Task: estimate the HSE03 result for Pb3GeSn2 (P3m1).
Answer: calculated band gap 0.00 eV

Task: estimate the PBEsol+SOC result for SrEuCu2As2 (P-3m1).
Answer: calculated band gap 0.00 eV

Task: estimate the optB86b-vdW result for Na2AuBi (Cmcm).
Answer: calculated band gap 0.28 eV

Task: estimate the HISS result for zinc-blende cadmium sulfide (F-43m).
Answer: calculated band gap 2.57 eV
Experimentally, it has a band gap of 2.5 eV (β, zincblende).

Task: estimate the MN15-L result for iron(III) tantalate (FeTaO4) (I-4m2).
Answer: calculated band gap 2.77 eV

Q: What does WC give for zinc oxide (ZnO) (F-43m) ([001], [110] shear strain component = +1.12%)?
A: The calculated band gap is 0.58 eV.
Measurements on unstrained ZnO (zinc blende, F-43m) find a band gap of 3.27 eV.

Task: estimate the hybrid DFT (HSE06) result for Mg2CdZn2S5 (R3m).
Answer: calculated band gap 3.05 eV

Q: What does hybrid DFT (HSE06) give for HfTiC2 (Pmmn) (in the unit cell of HfZrC2)?
A: The calculated band gap is 0.00 eV.

Q: What does rSCAN give for TaCr2Mn (F-43m) (+2.4% (111) biaxial strain, out-of-plane dimension fixed)?
A: The calculated band gap is 0.00 eV.

Q: What does hybrid DFT (HSE06) give for TlPbGaH6 (P3m1)?
A: The calculated band gap is 2.06 eV.

Task: estimate the hybrid DFT (HSE06) result for Ba2MnTeO6 (Fm-3m) (+0.75% isotropic strain within the (001) plane) (remark: not the ground state).
Answer: calculated band gap 2.23 eV

Task: estimate the HSE12 result for Cu3Sn4 (C2/m) (+3.38% shear strain between [100] and [010]).
Answer: calculated band gap 0.00 eV

Q: What does hybrid DFT (HSE06) give for rock-salt calcium telluride?
A: The calculated band gap is 2.32 eV.
In experiments on it, the optical gap is 4.1 eV.

Task: estimate the DFT (PBEsol) result for HfPt2Ge3 (Pm).
Answer: calculated band gap 0.00 eV

Q: What does HISS give for Sr2Mn3As2O2 (I-4m2) (in the unit cell of Ba2Mn3As2O2) (remark: doubtful)?
A: The calculated band gap is 1.05 eV.

Q: What does hybrid DFT (HSE06) give for MgCd7SSe7 (P3m1)?
A: The calculated band gap is 1.71 eV.

Task: estimate the DFT (LDA) result for Sc2GaN3 (I4/mmm) (+2% (001) biaxial strain, out-of-plane dimension fixed).
Answer: calculated band gap 0.39 eV

Task: estimate the hybrid DFT (HSE06) result for TiCu2Al (Fm-3m) (-0.8% isotropic strain within the (001) plane).
Answer: calculated band gap 0.00 eV

Q: What does r²SCAN+D3(BJ) give for SrLaSi2 (Cmcm)?
A: The calculated band gap is 0.00 eV.

Q: What does hybrid DFT (HSE06) give for ZnMg3S3Se (R3m) (+1% isotropic strain within the (11-20) plane)?
A: The calculated band gap is 3.20 eV.

Q: What does rVV10 give for GeSSe (P21/m)?
A: The calculated band gap is 0.00 eV.

Q: What does hybrid DFT (HSE06) give for Ti2Al (P63/mmc) (in the unit cell of Ti2Sn)?
A: The calculated band gap is 0.00 eV.

Task: estimate the DFT (PBEsol) result for zinc-blende ZnSe (F-43m).
Answer: calculated band gap 1.24 eV
Experimentally, it has a band gap of 2.58 eV (298 K, direct).

Q: What does hybrid DFT (HSE06) give for magnesium cyanamide (MgCN2) (P63/mmc) ([1-100], [11-20] shear strain component = +0.75%)?
A: The calculated band gap is 4.92 eV.